First-principles data

compound; symmetry; system; measured; theory; remark; result
cubic zirconium carbide; -; -; -; PBE+SOC; -; DOS at the Fermi level 0.141 states/eV per atom
CaMgTi2O6; I-42m; -; -; MACE-MPA-0 (machine-learned potential); -; enthalpy of formation -3.1 eV atom⁻¹
Fe3Ni2; C2/m; -2.25% uniaxial strain along [001], other dimensions held; -; DFT-PBE; -; "average nearest-neighbor distance 2.412 Å; d_min(Fe–first shell) 2.412 Å; maximum first-shell bond length around iron 2.844 Å"
PdPtSi; F-43m; -; -; r2SCAN+rVV10; doubtful: it includes the strain energy of another functional's geometry; enthalpy of formation -0.7 eV atom⁻¹
cubic strontium titanate; -; -; bulk modulus 177 GPa (cubic perovskite, resonant ultrasound spectroscopy); BLYP; -; bulk modulus K 166 GPa
AsClGaLi; I2_12_12_1; P = 3 GPa; -; DFT-PBE; doubtful; average high-frequency dielectric constant 6.585
CaLaAuSi3; Amm2; on the lattice of BaLaAuSi3; -; DFT-PBEsol; doubtful; density of states within about 0.4 eV of the Fermi energy 0.421 states/eV per atom
ordered Hg0.5Zn0.5Te; P-4m2; -; -; PET-MAD-S 1.6 (machine-learned potential); -; average volume per atom 32 Å^3/atom